Relaxed structures from a DFT study of interstitial Ar in LiNbO3 (R3c)

They can include metastable forms and reference structures, such as a clean host or a free molecule. Learned potentials proposed many of the starting structures, and made any amorphous part.

A periodic cell (ArLi38Nb38O114, charge +1, atomic moments summing to 0.9 μB), relaxed in r2SCAN:
191
Lattice="7.7065 10.3818 4.6279 12.8441 -1.4831 -4.6279 -5.1376 11.8649 -4.6279" pbc="T T T"
Li 7.721 10.389 -9.241
O 8.406 8.962 -7.678
O 6.142 10.522 -7.676
O 8.607 11.709 -7.65
Li 5.147 8.911 -6.951
Li 7.67 13.35 -6.975
Li 10.286 8.907 -6.936
Nb 10.371 14.803 -6.283
Nb 10.273 5.957 -6.216
Nb 2.574 10.367 -6.238
Nb 7.71 10.369 -6.241
O 12.192 3.034 -5.365
O 9.278 4.579 -5.355
O 6.813 5.804 -5.386
O 4.436 7.487 -5.362
O 9.573 7.494 -5.36
O 1.581 9.025 -5.352
O 6.706 9.011 -5.372
O 11.849 9.025 -5.378
O 4.253 10.214 -5.365
O 9.402 10.219 -5.372
O 1.895 11.932 -5.368
O 12.174 11.908 -5.356
O 4.119 13.506 -5.394
O 6.561 14.195 -5.427
O 12.041 14.588 -5.4
O 10.061 16.452 -5.433
O 11.947 5.77 -5.34
O -0.89 10.216 -5.347
O 7.03 11.849 -5.288
O 9.266 13.56 -5.309
Ar 7.619 16.152 -5.253
O 11.975 18.037 -5.25
Li 10.307 2.961 -4.854
Li 2.555 7.417 -4.6
Li 12.837 7.44 -4.64
Li 7.705 7.477 -4.629
Li 0.004 11.861 -4.62
Li 5.129 11.875 -4.647
Li 10.308 11.874 -4.628
Li 12.844 16.318 -4.642
Nb 10.247 -0.045 -3.976
Nb 7.59 4.585 -4.031
Li 5.158 14.803 -4.017
Nb 12.884 4.457 -3.942
Nb -0.003 8.901 -3.911
Nb 5.137 8.921 -3.923
Nb 10.266 8.939 -3.939
Nb -2.566 13.335 -3.917
Nb 2.559 13.34 -3.932
Nb 7.775 13.298 -3.857
Nb 12.858 13.344 -3.921
Nb 10.242 17.823 -3.924
Nb 15.423 17.803 -3.923
O 10.926 1.566 -3.16
O 8.599 -0.174 -3.051
O 5.81 1.565 -3.05
O 8.536 3.03 -3.136
O 6.004 4.299 -3.068
O 11.145 4.264 -3.08
O 6.11 7.533 -3.076
O 11.289 7.577 -3.115
O 13.743 8.766 -3.067
O 0.696 10.45 -3.055
O 3.575 12 -3.056
O 13.856 11.974 -3.058
O 11.171 13.165 -3.055
O 3.365 14.871 -3.07
O 1.026 16.419 -3.067
O 3.441 17.625 -3.07
O 10.973 19.361 -3.056
O 3.556 3.093 -3.038
O 13.857 3.102 -3.035
O 3.25 6.002 -3.04
O 8.399 5.974 -3.033
O 13.504 5.994 -3.01
O 0.994 7.545 -3.035
O -1.675 8.73 -3.031
O 3.459 8.74 -3.041
O 8.595 8.712 -3.042
O 5.827 10.457 -3.045
O 10.972 10.455 -3.043
O 16.105 10.454 -3.05
O 8.701 11.911 -3.03
O -1.567 11.986 -3.049
O 0.898 13.186 -3.05
O 16.302 13.192 -3.03
O 6.014 13.257 -3.019
O -1.841 14.877 -3.047
O 13.524 14.892 -3.048
O 6.011 16.365 -2.969
O 11.259 16.438 -3.018
O 16.415 16.443 -3.044
O 8.62 17.634 -2.987
O 13.748 17.627 -3.048
O 8.399 14.795 -2.916
Li 15.407 14.845 -2.357
Li 7.603 1.412 -2.307
Li 0.013 5.94 -2.298
Li 5.114 5.943 -2.3
Li 15.442 5.917 -2.339
Li 10.301 6.004 -2.323
Li 2.575 10.401 -2.307
Li 7.706 10.357 -2.284
Li 12.855 10.419 -2.312
Li 0.046 14.82 -2.302
Li 10.285 14.817 -2.281
Li 7.714 19.286 -2.274
Nb 10.023 2.972 -1.968
Li 5.142 14.837 -1.906
Nb 12.839 7.522 -1.658
Nb 12.763 16.343 -1.653
Nb 0.032 2.955 -1.595
Nb 5.129 2.962 -1.605
Nb 2.585 7.444 -1.609
Nb 7.674 7.442 -1.612
Nb 18.038 7.426 -1.621
Nb 0.018 11.857 -1.606
Nb 5.157 11.885 -1.605
Nb 10.311 11.866 -1.582
Nb 15.399 11.885 -1.6
Nb 2.585 16.317 -1.609
Nb 7.706 16.316 -1.607
Nb 5.139 20.774 -1.588
O 4.458 4.517 -0.754
O 6.687 6.035 -0.771
O 11.6 6.441 -0.771
O 17.309 9.004 -0.771
O 12.183 9.086 -0.774
O 17.095 11.702 -0.766
O 14.697 13.439 -0.768
O 1.737 20.611 -0.75
O 1.884 0.076 -0.716
O 4.15 1.599 -0.73
O 1.706 2.805 -0.716
O 6.812 2.808 -0.731
O 9.701 4.409 -0.717
O 1.574 6.077 -0.716
O 14.475 7.216 -0.704
O 4.253 7.258 -0.733
O 1.889 8.966 -0.722
O 7.003 8.989 -0.744
O 4.157 10.52 -0.731
O 9.31 10.497 -0.726
O 14.448 10.517 -0.705
O 19.591 10.499 -0.728
O 1.7 11.691 -0.748
O 6.837 11.712 -0.746
O 11.977 11.737 -0.716
O 4.476 13.408 -0.691
O 9.607 13.404 -0.723
O 1.618 14.938 -0.742
O 6.709 14.976 -0.672
O 11.857 14.968 -0.725
O 4.242 16.135 -0.691
O 9.368 16.139 -0.711
O 1.899 17.851 -0.737
O 7.028 17.858 -0.718
O 4.161 19.397 -0.726
O 9.253 7.242 -0.641
Li 2.601 4.471 -0.016
Li 7.715 4.47 -0.004
Li 5.146 8.918 0.013
Li 10.289 8.892 -0.011
Li 15.417 8.892 -0.005
Li 2.589 13.35 0.012
Li 7.708 13.369 0.02
Li 12.839 13.358 0.022
Li 5.145 17.801 0.019
Nb 5.184 5.927 0.68
Nb 10.288 5.946 0.743
Nb 2.606 10.399 0.703
Nb 7.731 10.398 0.706
Nb 12.845 10.384 0.716
Nb 10.269 14.838 0.72
Nb 5.153 14.843 0.78
O 3.489 5.722 1.502
O 5.833 7.483 1.582
O 10.97 7.458 1.641
O 3.573 9.028 1.593
O 8.713 9.033 1.589
O 13.836 9.024 1.591
O 6.051 10.245 1.556
O 11.175 10.203 1.599
O 8.417 11.941 1.582
O 6.137 13.465 1.62
O 8.599 14.662 1.589
O 5.84 16.385 1.626
Li 7.727 7.424 2.309
Li 5.141 11.879 2.309
Li 10.29 11.869 2.325

A periodic cell (ArLi38Nb38O114, charge +3, atomic moments summing to 0.9 μB), relaxed in r2SCAN with forces of up to 0.12 eV/Å left:
191
Lattice="7.7065 10.3818 4.6279 12.8441 -1.4831 -4.6279 -5.1376 11.8649 -4.6279" pbc="T T T"
O 8.385 8.946 -7.691
O 6.138 10.503 -7.674
O 8.602 11.679 -7.691
Li 10.253 8.838 -6.951
Li 7.678 13.296 -6.964
Li 5.145 8.898 -6.923
Nb 10.297 5.912 -6.228
Nb 2.575 10.383 -6.211
Nb 7.705 10.381 -6.228
Nb 10.102 14.773 -6.031
O 9.306 4.553 -5.357
O 6.822 5.743 -5.374
O 9.618 7.473 -5.372
O 1.574 9.019 -5.352
O 6.73 9.009 -5.358
O 11.884 9 -5.369
O -0.899 10.196 -5.359
O 9.405 10.201 -5.389
O 11.892 14.673 -5.407
O 11.785 17.974 -5.368
O 12.213 3.002 -5.316
O 11.978 5.734 -5.333
O 4.47 7.467 -5.345
O 4.251 10.202 -5.345
O 1.884 11.934 -5.348
O 7.01 11.9 -5.336
O 12.168 11.894 -5.339
O 9.248 13.336 -5.267
O 4.151 13.467 -5.337
O 6.828 14.621 -5.34
O 9.514 16.33 -5.221
Li 7.723 7.386 -4.737
Li 10.301 2.957 -4.617
Li 2.584 7.413 -4.629
Li 12.898 7.387 -4.611
Li 5.123 11.837 -4.603
Li 10.278 11.819 -4.575
Li 0.027 11.854 -4.631
Li 7.659 16.308 -4.557
Li 12.814 16.329 -4.645
Li 15.274 20.686 -4.631
Nb -2.705 13.001 -4.157
Nb 10.389 8.931 -4.014
Nb 10.252 -0.018 -3.922
Nb 7.74 4.456 -3.919
Nb 12.861 4.468 -3.905
Nb 0.014 8.885 -3.902
Nb 5.164 8.897 -3.917
Nb 2.575 13.321 -3.912
Nb 7.645 13.319 -3.852
Nb 12.828 13.356 -3.913
Nb 10.265 17.823 -3.873
Nb 15.409 17.771 -3.907
O 6.056 4.266 -3.053
O 3.244 5.985 -3.056
O 8.446 6.026 -3.112
O 8.631 8.802 -3.099
O 0.7 10.436 -3.052
O 10.974 10.455 -3.062
O -1.59 11.907 -3.087
O 11.143 13.182 -3.052
O 3.228 14.897 -3.056
O 13.513 14.902 -3.067
O 0.952 16.469 -3.075
O 3.446 17.622 -3.067
O 8.596 -0.169 -3.028
O 10.967 1.534 -3.041
O 5.819 1.559 -3.029
O 3.561 3.122 -3.005
O 8.716 3.093 -3.027
O 11.196 4.252 -3.041
O 13.518 6.006 -3.001
O 1.011 7.534 -3.021
O 6.164 7.532 -3.04
O 11.263 7.546 -3.044
O -1.665 8.705 -3.035
O 3.477 8.713 -3.048
O 13.765 8.691 -3.015
O 5.821 10.445 -3.039
O 16.092 10.481 -3.048
O 3.541 11.971 -3.029
O 8.666 11.974 -2.999
O 13.825 12.013 -3.038
O 0.869 13.176 -3.045
O 5.96 13.176 -3.023
O 16.3 13.181 -3.036
O 8.36 14.861 -3.014
O 6.115 16.433 -3.033
O 16.412 16.425 -3.03
O 11.26 16.453 -3.035
O 8.592 17.619 -3.002
O 13.733 17.621 -3.045
O 10.963 19.359 -3.017
O 13.83 3.106 -2.913
O -1.81 14.501 -2.845
Li 5.123 5.925 -2.552
Li 7.711 1.487 -2.302
Li 0.021 5.918 -2.288
Li 10.296 5.883 -2.336
Li 2.581 10.365 -2.319
Li 7.686 10.436 -2.312
Li 12.866 10.407 -2.285
Li 5.106 14.829 -2.27
Li 10.264 14.84 -2.298
Li 15.404 14.835 -2.305
Li 7.764 19.263 -2.3
Li 15.214 6.598 -2.153
Li 0.133 14.864 -2.219
Nb 7.885 7.59 -1.777
Nb 0.012 11.895 -1.655
Nb 5.196 20.575 -1.712
Nb -0.026 2.938 -1.602
Nb 5.174 2.945 -1.623
Nb 10.312 2.905 -1.626
Nb 2.605 7.433 -1.625
Nb 12.748 7.447 -1.567
Nb 17.993 7.425 -1.623
Nb 5.13 11.866 -1.581
Nb 10.28 11.875 -1.597
Nb 15.416 11.882 -1.59
Nb 2.569 16.327 -1.603
Nb 7.696 16.311 -1.582
Nb 12.848 16.311 -1.607
O 4.56 4.59 -0.782
O 7.017 5.972 -0.82
O 4.334 7.222 -0.785
O 9.445 7.265 -0.766
O 7.039 8.938 -0.758
O 1.539 14.969 -0.755
O 1.675 20.543 -0.75
O 4.124 1.646 -0.689
O 1.673 2.697 -0.726
O 6.831 2.776 -0.735
O 9.641 4.502 -0.747
O 11.846 6.028 -0.725
O 1.627 6.054 -0.709
O 1.914 8.937 -0.713
O 12.107 8.998 -0.715
O 17.304 8.953 -0.72
O 4.129 10.498 -0.742
O 9.294 10.5 -0.733
O 14.404 10.516 -0.731
O 19.547 10.478 -0.726
O 1.67 11.7 -0.742
O 6.806 11.672 -0.719
O 11.947 11.712 -0.71
O 17.091 11.684 -0.715
O 4.44 13.406 -0.708
O 9.581 13.403 -0.717
O 14.737 13.419 -0.726
O 6.7 14.947 -0.713
O 11.854 14.95 -0.731
O 4.227 16.134 -0.722
O 9.377 16.136 -0.725
O 1.867 17.857 -0.74
O 7.018 17.854 -0.711
O 4.151 19.346 -0.745
Li 2.604 4.369 -0.64
O 14.428 7.286 -0.648
Li 7.864 4.288 -0.028
Li 5.123 8.938 -0.001
Li 10.257 8.929 0.003
Li 15.389 8.925 0.016
Li 7.698 13.33 0.017
Li 2.555 13.395 0.016
Li 12.86 13.37 -0.001
Li 5.146 17.775 0.048
Nb 5.608 5.989 0.359
Nb 10.246 5.859 0.662
Nb 7.724 10.367 0.709
Nb 12.841 10.387 0.72
Nb 2.556 10.456 0.682
Nb 5.134 14.825 0.724
Nb 10.262 14.83 0.686
O 3.216 3.864 1.259
O 11 7.442 1.549
O 5.854 7.48 1.519
O 8.717 8.976 1.538
Ar 3.28 6.346 1.56
O 13.837 9.04 1.6
O 3.613 9.121 1.565
O 6.056 10.207 1.596
O 11.171 10.205 1.607
O 8.396 11.916 1.571
O 6.132 13.465 1.605
O 8.626 14.644 1.633
O 5.834 16.365 1.592
Li 10.27 11.888 2.161
Li 5.128 11.86 2.32
Li 7.697 7.43 2.353
O 9.473 10.298 3.818

A periodic cell (ArLi38Nb38O114, charge +2), relaxed in r2SCAN:
191
Lattice="7.7065 10.3818 4.6279 12.8441 -1.4831 -4.6279 -5.1376 11.8649 -4.6279" pbc="T T T"
O 8.401 8.968 -7.693
O 6.163 10.498 -7.706
O 8.633 11.703 -7.682
Li 5.239 8.916 -6.9
Li 10.274 8.911 -6.928
Li 7.697 13.369 -6.939
Nb 10.323 14.743 -6.313
Nb 10.281 5.95 -6.237
Nb 7.724 10.394 -6.236
Nb 2.465 10.365 -6.146
O 12.172 3.007 -5.356
O 9.267 4.583 -5.402
O 11.958 5.744 -5.366
O 6.813 5.791 -5.368
O 4.457 7.499 -5.362
O 9.589 7.482 -5.362
O 1.546 8.936 -5.373
O 6.689 9.049 -5.377
O 9.389 10.196 -5.365
O -0.873 10.298 -5.352
O 7.035 11.931 -5.378
O 9.31 13.47 -5.377
O 6.847 14.631 -5.408
O 11.96 14.679 -5.366
O 9.572 16.356 -5.407
O 11.847 17.953 -5.394
O 11.855 9.007 -5.33
O 4.178 10.28 -5.342
O 12.137 11.939 -5.318
O 1.71 11.847 -5.209
O 4.202 13.484 -5.248
Li 7.641 16.267 -4.653
Li 10.27 2.995 -4.619
Li 2.567 7.411 -4.624
Li 12.849 7.406 -4.644
Li 7.701 7.457 -4.617
Li -5.004 11.774 -4.626
Li 5.155 11.863 -4.603
Li 10.265 11.861 -4.613
Li 12.868 16.345 -4.64
Nb 10.594 -0.026 -4.196
Li 0.009 11.868 -4.179
Nb 10.179 17.648 -4.076
Nb -2.553 13.325 -3.954
Nb 12.867 4.443 -3.93
Nb 7.72 4.496 -3.946
Nb -0.025 8.903 -3.909
Nb 5.123 8.924 -3.92
Nb 10.271 8.896 -3.913
Nb 2.563 13.351 -3.911
Nb 7.691 13.376 -3.94
Nb 12.84 13.377 -3.906
Nb 15.435 17.793 -3.932
O 11.073 20.616 -3.358
O 5.551 1.525 -3.066
O 10.909 1.487 -3.077
O 13.873 3.072 -3.084
O 8.852 3.301 -3.064
O 6.046 4.241 -3.051
O 3.257 6.034 -3.084
O 13.564 6.005 -3.055
O 8.375 6.057 -3.079
O 11.268 7.516 -3.051
O -1.705 8.733 -3.055
O 8.591 8.743 -3.053
O 3.441 8.752 -3.059
O 16.085 10.44 -3.061
O 5.821 10.469 -3.067
O 10.954 10.451 -3.071
O 8.703 11.996 -3.077
O 11.154 13.214 -3.055
O 16.31 13.174 -3.053
O -1.837 14.894 -3.066
O 8.386 14.912 -3.071
O 6.132 16.428 -3.056
O 16.413 16.436 -3.057
O 11.261 16.483 -3.057
O 8.588 17.641 -3.066
O 3.501 3.147 -3.01
O 11.252 4.28 -3.006
O 0.975 7.559 -3.044
O 6.107 7.57 -3.042
O 13.75 8.727 -3.036
O 0.646 10.425 -2.986
O -1.574 12.011 -2.999
O 3.553 11.995 -3.022
O 13.838 12.013 -3.041
O 0.902 13.168 -2.969
O 6.044 13.188 -3.042
O 3.233 14.883 -3.013
O 13.531 14.918 -3.04
O 0.999 16.445 -3.043
O 3.463 17.615 -3.044
O 13.748 17.628 -3.05
O 11.128 19.213 -2.981
Ar 8.116 0.832 -2.944
Li 15.453 5.931 -2.408
Li 12.839 10.4 -2.429
Li 5.146 5.941 -2.317
Li 10.258 5.91 -2.318
Li 0.001 6.012 -2.314
Li 2.556 10.396 -2.311
Li 7.694 10.392 -2.333
Li 0.044 14.818 -2.299
Li 5.126 14.835 -2.306
Li 10.255 14.851 -2.322
Li 15.43 14.854 -2.329
Li 7.688 19.272 -2.344
Nb 0.145 3.115 -1.742
Nb 12.837 7.37 -1.651
Nb 10.234 11.893 -1.653
Nb 15.447 11.904 -1.652
Li 5.103 0.037 -1.624
Nb 10.255 2.939 -1.595
Nb 5.204 2.968 -1.618
Nb 2.586 7.434 -1.618
Nb 7.713 7.423 -1.616
Nb 5.136 11.87 -1.612
Nb 2.571 16.312 -1.594
Nb 7.692 16.337 -1.609
Nb 12.864 16.368 -1.631
Nb 5.139 20.752 -1.644
Nb -0.001 11.881 -1.521
O 17.425 9.033 -0.918
O 1.73 2.811 -0.763
O 4.461 4.513 -0.751
O 6.722 6.05 -0.753
O 1.593 6.061 -0.766
O 12.11 8.937 -0.787
O 7.045 8.973 -0.756
O 9.296 10.509 -0.753
O 14.428 10.5 -0.775
O 6.828 11.697 -0.754
O 11.945 11.714 -0.815
O 17.116 11.667 -0.76
O 9.375 16.164 -0.768
O 1.713 20.583 -0.754
O 1.925 0.075 -0.741
O 4.225 1.547 -0.715
O 6.816 2.809 -0.681
O 9.614 4.496 -0.714
O 11.867 6.045 -0.731
O 9.388 7.225 -0.733
O 4.254 7.254 -0.747
O 14.514 7.265 -0.704
O 1.883 8.973 -0.744
O 4.157 10.505 -0.735
O 1.689 11.712 -0.707
O 4.47 13.411 -0.722
O 9.583 13.431 -0.746
O 14.754 13.396 -0.706
O 1.562 14.964 -0.723
O 6.718 14.961 -0.727
O 11.858 14.969 -0.745
O 4.246 16.138 -0.722
O 1.89 17.87 -0.735
O 6.997 17.878 -0.743
O 4.161 19.403 -0.736
Li 15.5 8.896 -0.548
Li 7.711 13.348 -0.072
Li 2.6 4.48 -0.033
Li 7.725 4.46 0.014
Li 5.168 8.908 -0.035
Li 10.246 8.882 -0.003
Li 12.861 13.334 0.001
Li 2.58 13.365 -0.01
Li 5.13 17.791 0.003
Nb 12.799 10.357 0.501
Nb 10.358 14.865 0.642
Nb 5.147 5.906 0.673
Nb 10.265 5.924 0.705
Nb 2.571 10.37 0.686
Nb 7.733 10.399 0.674
Nb 5.168 14.835 0.704
O 5.845 7.478 1.546
O 6.052 10.19 1.508
O 8.595 14.723 1.55
O 3.476 5.763 1.559
O 10.965 7.466 1.589
O 3.563 9.024 1.577
O 8.708 9.027 1.576
O 11.168 10.178 1.567
O 8.413 11.949 1.553
O 6.14 13.464 1.598
O 5.832 16.377 1.58
O 13.698 9.146 1.711
Li 5.123 11.825 2.127
Li 7.727 7.401 2.3
Li 10.301 11.851 2.265
Nb 5.203 8.851 2.951
O 6.899 11.96 3.897

A periodic cell (ArLi16Nb16O48, charge +4), relaxed in r2SCAN with forces of up to 0.53 eV/Å left:
81
Lattice="-5.1376 -8.8986 0 -10.2753 0 0 -5.1376 -2.9662 -9.2559" pbc="T T T"
Li -12.729 -7.433 -9.239
Li -10.239 -2.992 -9.225
Nb -15.415 -6.308 -9.006
Nb -12.812 -10.365 -8.584
Nb -17.858 -10.317 -8.602
Nb -10.232 -5.879 -8.608
Ar -14.157 -4.329 -7.855
O -14.478 -10.546 -7.668
O -17.256 -8.761 -7.721
O -12.142 -8.83 -7.692
O -14.428 -7.267 -7.711
O -9.106 -7.192 -7.725
O -11.872 -6.19 -7.7
O -9.618 -4.349 -7.689
O -6.579 -2.795 -7.725
O -9.338 -10.413 -7.645
O -11.845 -2.796 -7.643
O -6.526 -5.817 -7.374
Li -10.273 -8.641 -7.135
Li -7.771 -4.246 -7.021
Li -15.389 -8.867 -6.911
Li -12.282 -4.612 -6.755
O -5.639 -5.401 -6.251
Nb -5.099 -2.534 -6.286
Nb -7.755 -7.473 -6.186
Nb -12.823 -7.444 -6.243
Nb -10.222 -2.884 -6.24
O -6.178 -4.253 -5.594
O -13.846 -8.768 -5.374
O -8.738 -8.842 -5.366
O -11.134 -7.589 -5.369
O -13.426 -5.843 -5.405
O -8.549 -3.156 -5.372
O -16.103 -10.329 -5.326
O -11.126 -10.23 -5.262
O -16.348 -7.711 -5.337
O -8.366 -5.893 -5.332
O -11.213 -4.253 -5.314
O -13.866 -3.097 -5.32
Li -10.303 -5.9 -4.756
Li -12.821 -1.51 -4.575
Li -7.817 -1.491 -4.621
Li -15.289 -6.117 -4.507
Nb -15.419 -8.898 -3.933
Nb -10.285 -8.875 -3.912
Nb -12.839 -4.455 -3.931
Nb -7.766 -4.465 -3.907
O -14.729 -7.367 -3.064
O -9.487 -7.338 -3.07
O -11.833 -5.823 -3.073
O -6.678 -5.798 -3.123
O -4.246 -4.659 -3.077
O -12.195 -2.889 -3.067
O -6.995 -2.92 -3.101
O -9.247 -1.377 -3.078
O -6.778 -9.112 -2.979
O -11.949 -9.019 -2.998
O -9.401 -4.607 -3.002
O -4.169 -1.314 -3.024
Li -10.303 -2.929 -2.745
Li -7.593 -7.432 -2.357
Li -5.12 -2.984 -2.374
Li -12.903 -7.368 -2.346
Nb -10.216 -6.096 -1.74
Nb -5.149 -5.901 -1.652
Nb -7.665 -1.437 -1.703
Nb -2.574 -1.477 -1.608
O -6.204 -7.259 -0.818
O -13.754 -6.194 -0.767
O -11.184 -4.557 -0.771
O -8.735 -2.928 -0.805
O -3.564 -2.869 -0.779
O -13.518 -8.874 -0.744
O -8.384 -8.852 -0.71
O -11.242 -7.354 -0.746
O -8.645 -6.059 -0.708
O -5.782 -4.394 -0.729
O -6.05 -1.677 -0.738
O -11.185 -1.726 -0.635
Li -15.484 -8.84 -0.455
Li -2.801 -4.551 -0.137

A periodic cell (ArLi38Nb38O114, charge +3, atomic moments summing to 0.9 μB), relaxed in r2SCAN with forces of up to 0.15 eV/Å left:
191
Lattice="7.7065 10.3818 4.6279 12.8441 -1.4831 -4.6279 -5.1376 11.8649 -4.6279" pbc="T T T"
O 8.372 8.952 -7.685
O 6.139 10.508 -7.661
O 8.636 11.693 -7.681
Li 7.694 13.346 -6.952
Li 10.267 8.843 -6.928
Li 5.172 8.906 -6.876
Nb 10.46 14.398 -6.606
Nb 10.278 5.911 -6.219
Nb 2.58 10.445 -6.172
Nb 7.702 10.373 -6.249
Ar 9.063 16.369 -5.59
O 12.17 3.011 -5.374
O 11.966 5.74 -5.357
O 9.607 7.471 -5.356
O 1.6 9.047 -5.358
O -0.898 10.205 -5.36
O 9.398 10.199 -5.363
O 7.041 11.924 -5.367
O 12.153 11.923 -5.364
O 9.312 13.463 -5.427
O 6.808 14.615 -5.368
O 11.94 14.639 -5.441
O 9.326 4.551 -5.316
O 6.963 5.796 -5.291
O 4.53 7.47 -5.301
O 6.738 9.033 -5.336
O 11.863 9.008 -5.339
O 4.258 10.223 -5.312
O 1.871 11.972 -5.335
O 4.152 13.461 -5.333
O 11.734 17.891 -5.309
Li 12.854 16.29 -4.783
Li 12.863 7.399 -4.656
Li 10.301 2.943 -4.629
Li 2.599 7.423 -4.635
Li 7.764 7.448 -4.562
Li 0.031 11.859 -4.61
Li 5.153 11.864 -4.59
Li 10.277 11.852 -4.588
Li 7.23 16.201 -4.397
Nb -2.631 13.102 -4.085
Nb 12.84 4.425 -3.972
Nb 10.241 8.937 -3.954
Nb 10.189 18.199 -3.994
Nb 10.272 0.012 -3.904
Nb 7.745 4.432 -3.863
Nb 0.004 8.899 -3.905
Nb 5.154 8.913 -3.889
Nb 7.705 13.316 -3.936
Nb 2.589 13.357 -3.893
Nb 12.807 13.361 -3.922
Nb 15.386 17.768 -3.896
O 10.754 16.06 -3.628
O 13.911 3.02 -3.15
O -1.662 14.673 -3.161
O 3.579 3.093 -3.051
O 13.517 5.99 -3.084
O 1.005 7.532 -3.064
O -1.579 11.912 -3.07
O 8.716 11.983 -3.056
O 11.145 13.149 -3.053
O 8.33 14.924 -3.085
O 8.626 17.68 -3.056
O 8.603 -0.119 -3.017
O 10.981 1.544 -3.042
O 5.831 1.553 -3.048
O 8.726 3.046 -3.023
O 6.06 4.266 -3.022
O 11.208 4.252 -3.027
O 3.266 5.995 -3.049
O 8.414 5.969 -2.981
O 6.147 7.533 -3.013
O 11.239 7.524 -3.043
O -1.669 8.707 -3.041
O 3.473 8.739 -3.03
O 8.6 8.716 -3.035
O 13.717 8.737 -3.047
O 0.696 10.436 -3.029
O 5.847 10.45 -3.02
O 10.962 10.43 -3.033
O 16.082 10.466 -3.031
O 3.581 11.995 -3.029
O 13.827 12.045 -3.039
O 0.914 13.137 -3.03
O 6.053 13.168 -3.036
O 16.31 13.178 -3.041
O 3.259 14.916 -3.028
O 13.411 14.962 -3.038
O 0.996 16.417 -3.033
O 16.389 16.425 -3.018
O 6.066 16.487 -2.991
O 13.705 17.593 -3.006
O 3.415 17.657 -3.03
O 11.048 19.512 -3.03
Li 15.457 5.95 -2.848
O 11.175 16.819 -2.608
Li 7.69 1.496 -2.281
Li 0.016 5.926 -2.332
Li 5.138 5.913 -2.295
Li 10.265 5.896 -2.299
Li 2.577 10.397 -2.295
Li 7.712 10.391 -2.281
Li 12.863 10.428 -2.296
Li 0.201 14.754 -2.299
Li 5.142 14.828 -2.3
Li 15.438 14.804 -2.314
Li 7.722 19.307 -2.277
Li 10.146 14.655 -2.234
Nb 12.7 7.462 -1.684
Nb 5.164 20.646 -1.662
Nb 0.006 2.935 -1.611
Nb 5.141 2.938 -1.596
Nb 10.267 2.934 -1.612
Nb 2.576 7.439 -1.628
Nb 7.682 7.421 -1.592
Nb 17.928 7.42 -1.597
Nb -0.007 11.848 -1.601
Nb 10.276 11.837 -1.584
Nb 5.145 11.865 -1.582
Nb 15.419 11.906 -1.597
Nb 2.592 16.315 -1.579
Nb 7.713 16.333 -1.597
Nb 13.006 16.293 -1.473
O 4.141 1.538 -0.79
O 1.575 6.069 -0.764
O 9.401 16.129 -0.756
O 1.688 2.745 -0.744
O 6.813 2.789 -0.712
O 4.447 4.49 -0.737
O 9.623 4.506 -0.711
O 6.704 6.048 -0.701
O 11.857 6.072 -0.71
O 4.218 7.225 -0.69
O 9.381 7.252 -0.717
O 14.474 7.388 -0.71
O 7.004 8.947 -0.701
O 1.895 8.958 -0.714
O 12.13 8.973 -0.73
O 17.271 8.956 -0.708
O 4.14 10.516 -0.713
O 9.263 10.494 -0.719
O 19.546 10.492 -0.726
O 14.386 10.554 -0.744
O 1.675 11.699 -0.72
O 6.815 11.678 -0.704
O 11.944 11.693 -0.714
O 17.083 11.685 -0.716
O 4.469 13.427 -0.729
O 9.604 13.412 -0.747
O 14.74 13.461 -0.736
O 1.57 14.969 -0.713
O 6.734 14.978 -0.713
O 11.906 14.958 -0.71
O 4.25 16.157 -0.705
O 1.877 17.859 -0.716
O 7.041 17.882 -0.74
O 4.133 19.388 -0.712
O 1.603 20.54 -0.708
Li 2.535 4.467 -0.254
Li 7.693 4.426 0.011
Li 20.452 8.842 -0.015
Li 5.095 8.895 0.027
Li 10.252 8.929 0.012
Li 15.409 9.113 0.001
Li 7.723 13.343 0.009
Li 12.864 13.341 0.026
Li 2.573 13.376 0.015
Li 5.157 17.794 0.045
Nb 5.154 5.895 0.702
Nb 10.191 5.951 0.697
Nb 2.547 10.429 0.709
Nb 7.685 10.364 0.731
Nb 12.841 10.391 0.728
Nb 5.155 14.824 0.718
Nb 10.291 14.835 0.712
O 3.439 5.678 1.596
O 5.747 7.438 1.632
O 10.976 7.481 1.577
O 3.558 9.049 1.578
O 8.683 8.995 1.584
O 13.86 9.038 1.59
O 6.02 10.177 1.638
O 11.159 10.196 1.584
O 8.389 11.909 1.586
O 6.137 13.461 1.587
O 8.622 14.641 1.591
O 5.824 16.375 1.591
Li 10.288 11.861 2.23
Li 5.128 11.87 2.334
Li 7.638 7.431 2.358
O 9.52 10.373 3.85
